DFT results

DFT-HSE06 predicts that LaGaO3 [Pm-3m] has a cell parameter a of 3.873 angstrom, a ρ of 7.333 g/cc and a ⟨d_NN⟩ of 2.097 angstrom. Measurements on LaGaO3 (perovskite, Pnma) find a density of 7.208 g/cm³ (from unit-cell volume).
r2SCAN+rVV10 predicts that C12H28NiP2Se4 [P2_1/c, no. 14] (under an applied pressure of 1.5 GPa) has a cell parameter a of 8.969 angstrom, a lattice parameter b of 10.20 angstrom, a unit cell dimension c of 12.38 angstrom, a ρ of 2.272 g/cc, a ⟨d_NN⟩ of 1.241 angstrom and a smallest first-neighbour distance of phosphorus of 1.818 angstrom. Experimentally, C12H28NiP2Se4 (P21/c) has a = 9.287 Å (single crystal, 100 K, single-crystal X-ray diffraction, on the paper's own axes).
r2SCAN+D3(BJ) gives CH6F6N3As [R-3m, no. 166] (under an applied pressure of 6 GPa) a cell parameter a of 8.010 angstrom, a unit cell dimension c of 14.44 angstrom, a ρ of 3.092 g/cc and a volume change of -16.42 %.
DFT-HSE06 gives ScGa2YN4 [Pmm2] a cell parameter a of 3.393 angstrom, a lattice parameter b of 6.813 angstrom, a unit cell dimension c of 4.742 angstrom, a ρ of 4.989 g/cc and a ⟨d_NN⟩ of 2.036 angstrom.
DFT-PBEsol predicts that Sc3CoIn2 [P4/mmm, no. 123] (under an applied pressure of 5 GPa) has a cell parameter a of 3.099 angstrom, a unit cell dimension c of 11.45 angstrom, a ρ of 6.392 g/cc, a ⟨d_NN⟩ of 2.838 angstrom, a smallest first-neighbour distance of indium of 3.027 angstrom and a longest In bond length in the first coordination shell of 3.099 angstrom.
rev-vdW-DF2 gives Fe4STe3 [P4mm, no. 99] ((001) plane strained biaxially by +1.5%) a cell parameter a of 3.689 angstrom, a unit cell dimension c of 12.04 angstrom, a ρ of 6.469 g/cc, a ⟨d_NN⟩ of 2.406 angstrom, a smallest first-neighbour distance of tellurium of 2.481 angstrom and a longest Te bond length in the first coordination shell of 2.576 angstrom.
DFT-r2SCAN gives Mn3FePt4 [P4/mmm, no. 123] (remark: not the ground state) a cell parameter a of 2.880 angstrom, a unit cell dimension c of 14.21 angstrom, a ρ of 14.11 g/cc and a ⟨d_NN⟩ of 2.693 angstrom.
DFT-r2SCAN gives Ti2Co2Cu2GaAl [P-4m2] a cell parameter a of 4.152 angstrom, a unit cell dimension c of 5.885 angstrom, a ρ of 7.159 g/cc and a ⟨d_NN⟩ of 2.539 angstrom.
DFT-PBEsol gives IrNi7 [Fm-3m, no. 225] a cell parameter a of 7.047 angstrom, a ρ of 11.45 g/cc, a ⟨d_NN⟩ of 2.491 angstrom, a smallest first-neighbour distance of iridium of 2.491 angstrom and a longest Ir bond length in the first coordination shell of 2.491 angstrom.
DFT-HSE06 gives Mn6S4SeTe [Cm, no. 8] (+1.5% [001] uniaxial strain) (remark: not the ground state) a cell parameter a of 21.50 angstrom, a lattice parameter b of 4.107 angstrom, a unit cell dimension c of 7.260 angstrom, a ρ of 3.667 g/cc, a ⟨d_NN⟩ of 2.494 angstrom and a smallest first-neighbour distance of selenium of 2.583 angstrom.
DFT-PBEsol gives Li2HCl [R-3m, no. 166] ((0001) plane strained biaxially by +2%) a cell parameter a of 3.401 angstrom, a unit cell dimension c of 15.85 angstrom, a ρ of 1.579 g/cc, a ⟨d_NN⟩ of 2.324 angstrom, a smallest first-neighbour distance of lithium of 2.277 angstrom and a longest Li bond length in the first coordination shell of 2.465 angstrom.
DFT-r2SCAN predicts that Ti2PtPdGa2 [P-6m2, no. 187] has a cell parameter a of 4.382 angstrom, a unit cell dimension c of 5.472 angstrom, a ρ of 9.796 g/cc and a ⟨d_NN⟩ of 2.595 angstrom.
DFT-r2SCAN gives Hf3TiP4 [P3m1, no. 156] a cell parameter a of 3.625 angstrom, a unit cell dimension c of 12.17 angstrom, a ρ of 8.481 g/cc and a ⟨d_NN⟩ of 2.548 angstrom.
DFT-r2SCAN gives Ta3NbW2Ag2 [Pmm2, no. 25] (under an applied pressure of 12 GPa) a cell parameter a of 3.249 angstrom, a lattice parameter b of 6.489 angstrom, a unit cell dimension c of 6.220 angstrom, a ρ of 15.44 g/cc, a ⟨d_NN⟩ of 2.746 angstrom and a smallest first-neighbour distance of tungsten of 2.721 angstrom.
DFT-r2SCAN gives CdZn4S2Se3 [Imm2, no. 44] a cell parameter a of 3.974 angstrom, a lattice parameter b of 3.991 angstrom, a unit cell dimension c of 28.41 angstrom, a ρ of 4.974 g/cc and a ⟨d_NN⟩ of 2.413 angstrom.
HSE06+D3 predicts that beta-GaSe [P63/mmc] (+1% uniaxial strain along [11-20]) has a cell parameter a of 3.763 angstrom, a unit cell dimension c of 16.36 angstrom, a ρ of 4.893 g/cc, a ⟨d_NN⟩ of 2.453 angstrom, a smallest first-neighbour distance of selenium of 2.457 angstrom and a longest Se bond length in the first coordination shell of 2.464 angstrom. Measurements on unstrained GaSe (P63/mmc) find a = 3.76, c = 15.94 Å (X-ray diffraction). Measurements on unstrained GaSe (hexagonal, P63/mmc) find a density of 5.03 g/cm³.
DFT-HSE06 predicts that Cd3HgS2Se2 [R3m, no. 160] has a cell parameter a of 4.260 angstrom, a unit cell dimension c of 41.79 angstrom, a ρ of 5.765 g/cc, a ⟨d_NN⟩ of 2.592 angstrom, a smallest first-neighbour distance of cadmium of 2.552 angstrom and a longest Cd bond length in the first coordination shell of 2.664 angstrom.
DFT-r2SCAN gives Zr5Te4 [I4/m] a cell parameter a of 10.86 angstrom, a unit cell dimension c of 3.881 angstrom, a ρ of 7.012 g/cc, a ⟨d_NN⟩ of 2.953 angstrom, a smallest first-neighbour distance of tellurium of 2.936 angstrom and a longest Te bond length in the first coordination shell of 3.092 angstrom. In the lab, Zr5Te4 (I4/m) shows a = 10.766, c = 3.842 Å (293 K, diffraction).
r2SCAN+rVV10 predicts that H2Ca2O3 [P-3m1, no. 164] (-1.6% [11-20] uniaxial strain) has a cell parameter a of 3.472 angstrom, a unit cell dimension c of 7.886 angstrom, a ρ of 2.653 g/cc, a ⟨d_NN⟩ of 1.560 angstrom, a smallest first-neighbour distance of calcium of 2.324 angstrom and a longest Ca bond length in the first coordination shell of 2.447 angstrom.
DFT-PBEsol predicts that Na2ScSbTe4 [P2/m, no. 10] has a cell parameter a of 7.466 angstrom, a lattice parameter b of 4.267 angstrom, a unit cell dimension c of 7.821 angstrom, a ρ of 5.073 g/cc, a ⟨d_NN⟩ of 3.015 angstrom and a β (conventional cell) of 108.2 deg.
DFT-PBEsol predicts that BeZnTe2 [P-4m2, no. 115] ((001) plane strained biaxially by +1.5%) has a cell parameter a of 4.181 angstrom, a unit cell dimension c of 5.792 angstrom, a ρ of 5.406 g/cc, a ⟨d_NN⟩ of 2.510 angstrom, a smallest first-neighbour distance of beryllium of 2.475 angstrom and a longest Be bond length in the first coordination shell of 2.475 angstrom.
r2SCAN+D3(BJ) predicts that C3H6N10O3 [P1, no. 1] (under an applied pressure of 4 GPa) (remark: doubtful) has a cell parameter a of 3.810 angstrom and a longest O bond length in the first coordination shell of 1.266 angstrom. In experiments on C3H6N10O3 (P1), a = 3.994, b = 6.999, c = 7.979 Å (single crystal, 296 K, single-crystal XRD, on the paper's own axes).
DFT-r2SCAN predicts that CdGa3 [Cmmm] has a cell parameter a of 6.305 angstrom, a lattice parameter b of 8.306 angstrom, a unit cell dimension c of 2.914 angstrom, a ρ of 6.999 g/cc, a ⟨d_NN⟩ of 2.914 angstrom and a smallest first-neighbour distance of gallium of 2.914 angstrom.
DFT-PBEsol predicts that trigonal Te [P3121] has a cell parameter a of 4.314 angstrom, a unit cell dimension c of 5.962 angstrom, a ρ of 6.615 g/cc and a ⟨d_NN⟩ of 2.911 angstrom. In experiments on Te (P3121), a = 4.457, c = 5.927 Å (A8 (Se type), hexagonal, 298 K) and the density is 6.24 g/cm³ (hexagonal (trigonal symmetry), 298 K).
r2SCAN+rVV10 gives Ge6SnTe8 [R-3] a cell parameter a of 9.739 angstrom, a unit cell dimension c of 16.94 angstrom, a ρ of 5.640 g/cc and a ⟨d_NN⟩ of 2.733 angstrom.
DFT-r2SCAN predicts that σ-Ta2Al has a cell parameter a of 9.905 angstrom, a unit cell dimension c of 5.195 angstrom, a ρ of 12.67 g/cc, a ⟨d_NN⟩ of 2.655 angstrom, a smallest first-neighbour distance of tantalum of 2.580 angstrom and a longest Ta bond length in the first coordination shell of 3.303 angstrom. Measurements on it find a = 9.828, c = 5.232 Å (Nb2Al type) and a density of 12.774 g/cm³ (X-ray).
DFT-r2SCAN predicts that Ti4ZnRh [P4/nmm] (+1.5% uniaxial strain along [110]) has a cell parameter a of 3.067 angstrom, a unit cell dimension c of 20.11 angstrom, a ρ of 6.319 g/cc, a ⟨d_NN⟩ of 2.699 angstrom, a smallest first-neighbour distance of titanium of 2.668 angstrom and a longest Ti bond length in the first coordination shell of 3.484 angstrom.
DFT-r2SCAN gives Hf3Ru4Al [R-3m, no. 166] a cell parameter a of 4.491 angstrom, a unit cell dimension c of 21.95 angstrom, a ρ of 12.56 g/cc and a ⟨d_NN⟩ of 2.691 angstrom.
DFT-r2SCAN gives Co2Ni3Si10 [Immm, no. 71] ((001) plane strained biaxially by +1.2%) a cell parameter a of 3.820 angstrom, a lattice parameter b of 5.396 angstrom, a unit cell dimension c of 18.73 angstrom, a ρ of 4.945 g/cc, a ⟨d_NN⟩ of 2.292 angstrom and a smallest first-neighbour distance of silicon of 2.271 angstrom.
DFT-HSE06 predicts that wurtzite-kesterite Ag2ZnSiS4 (under an applied pressure of 6 GPa) has a cell parameter a of 6.314 angstrom, a lattice parameter b of 6.389 angstrom, a unit cell dimension c of 9.927 angstrom, a ρ of 4.658 g/cc, a ⟨d_NN⟩ of 2.214 angstrom and a smallest first-neighbour distance of zinc of 2.280 angstrom. In the lab, Ag2ZnSiS4 (monoclinic, Pc) at ambient pressure shows a density of 4.366 g/cm³ (calculated from X-ray cell).
DFT-r2SCAN predicts that Sn3Si [Imm2, no. 44] (under an applied pressure of 1 GPa) has a cell parameter a of 4.405 angstrom, a lattice parameter b of 14.49 angstrom, a unit cell dimension c of 7.633 angstrom, a ρ of 5.239 g/cc, a ⟨d_NN⟩ of 2.616 angstrom and a smallest first-neighbour distance of tin of 2.627 angstrom.
r2SCAN+rVV10 gives Mo2V2S3Te5 [P3m1, no. 156] a cell parameter a of 3.421 angstrom, a unit cell dimension c of 26.63 angstrom, a ρ of 6.323 g/cc and a ⟨d_NN⟩ of 2.556 angstrom.